{"formula": "trigonal Ba3NaO9Ta2", "sg": "P-3m1", "xc": "CHGNet 0.3.0 (machine-learned potential)", "V/N [Å³ per atom]": 15.2}
{"formula": "tetragonal Co4Mn3Pb", "sg": "P4/mmm", "case": "fixed Mn3Co4Ge cell", "xc": "r²SCAN", "total magnetic moment per atom [μB/atom]": 1.64}
{"formula": "C16H8N2", "sg": "P-1", "case": "at 1.5 GPa", "xc": "PET-MAD-S 1.6+D3(BJ) (machine-learned potential)", "V/N [Å³ per atom]": 9.3, "lab value": "C16H8N2 (P-1) at ambient pressure: volume = 10.40 Å³/atom (293 K, diffraction)"}
{"formula": "tetragonal LaCrO4 (lanthanum chromate(V))", "sg": "I4_1/a", "xc": "r²SCAN", "electronic DOS in a window of about ±0.4 eV centered on the Fermi energy [states/eV per atom]": 0.289, "near-EF spin polarization [%]": 99.98, "maximum local spin moment [μB]": 0.979}
{"formula": "LaNi2In", "sg": "Pmma", "xc": "r²SCAN", "ΔEf [eV atom⁻¹]": -0.44}
{"formula": "tetragonal GaInSb2", "sg": "P4/mmm", "xc": "PET-OMat-S (machine-learned potential)", "elastic stiffness coefficient c11 [GPa]": 63.74, "elastic stiffness coefficient c12 [GPa]": 64.91, "elastic stiffness coefficient c13 [GPa]": 18.14, "elastic stiffness coefficient c33 [GPa]": 110.8, "elastic stiffness coefficient c44 [GPa]": -0.10}
{"formula": "V6GaIr", "sg": "Pm-3", "xc": "SCAN", "theoretical VBM–CBM gap [eV]": 0.00}
{"formula": "triclinic Ag2AlCl6FeI2", "sg": "P1", "case": "moments aligned ferromagnetically", "xc": "HLE17", "maximum local spin moment [μB]": 3.726}